Simulation summary

| Formula | Space group | System | experiment | Theory | Volume [Å³ per atom] |
|---|---|---|---|---|---|
| triclinic Hf3Se2S3Te | #1 | - | - | r2SCAN+D3(BJ) | 25.2 |
| V3P | Pm-3n | - | - | r2SCAN+SOC | 12.2 |
| rhombohedral ordered Sc0.5Al0.5N | #160 | pressurized to 16 GPa | - | PET-OMat-S (machine-learned potential) | 11.6 |
| monoclinic ordered ZnSnAs0.5Sb1.5 | #5 | - | - | DFT (LDA) | 28.8 |
| tetragonal Pd2AgAl | #123 | - | - | DFT (r2SCAN) | 15.1 |
| monoclinic ScWN3 | #11 | - | - | PET-OMAD-S (machine-learned potential) | 13.8 |
| Heusler MnCo2Si | #225 | - | volume 11.09 Å³/atom (diffraction) | hybrid DFT (HSE06) | 11.0 |
| NbNi2Sn | Fm-3m | - | volume 14.74 Å³/atom (diffraction) | DFT (LDA) | 14.0 |
| monoclinic MgZnPbSnS4 | #10 | - | - | DFT (r2SCAN) | 21.2 |
| trigonal In2GaSb3 | #156 | - | - | DFT (r2SCAN) | 33.1 |
| cubic NbVMo2 | #216 | - | - | mBEEF | 15.3 |
| In5P3As2 | R3m | - | - | DFT (r2SCAN) | 26.8 |